Computed values

Ga6NbTi (P4/mmm, #123) by DFT (LDA) -> cell volume per atom 14.9 Å³/atom
SnGe (P3m1, #156) by PET-OMat-S (machine-learned potential) -> cell volume per atom 30.3 Å³/atom
InRbTe2 (I4/mcm, #140) by PET-OMat-S (machine-learned potential) -> cell volume per atom 38.9 Å³/atom
ZnHg5Se2Te4 (Cm), at 2 GPa by PET-OMat-S+D3(BJ) (machine-learned potential) -> cell volume per atom 30.6 Å³/atom
Rh3Ir (I4/mmm, #139) by r²SCAN+rVV10 -> cell volume per atom 13.8 Å³/atom
ZnHgS2 (P3m1) by DFT-HSE06 -> cell volume per atom 22.9 Å³/atom
AlN (F-43m) by optB88-vdW -> cell volume per atom 10.8 Å³/atom [measured: AlN (P63mc): volume 10.43 Å³/atom (diffraction)]
CdB2O4 (Cccm) by DFT (LDA) -> cell volume per atom 9.2 Å³/atom
rubidium tantalate (Cmmm, #65) by DFT-HSE06 -> cell volume per atom 13.9 Å³/atom [measured: RbTaO3 (C2/m): volume 16.53 Å³/atom (diffraction)]
B2 MnNi (Pm-3m, #221) by DFT-HSE06 -> cell volume per atom 13.0 Å³/atom [measured: volume 13.23 Å³/atom (diffraction)]
AlCu (Pm-3m, #221), +0.8% biaxial strain in the (001) plane by DFT-PBEsol (remark: doubtful: the k-mesh, or the interpolation on it, may be too coarse) -> cell volume per atom 12.9 Å³/atom [measured: unstrained AlCu (C2/m): volume 14.03 Å³/atom (diffraction)]
InY2N (C2/m, #12) by MACE-MPA-0 (machine-learned potential) -> cell volume per atom 21.1 Å³/atom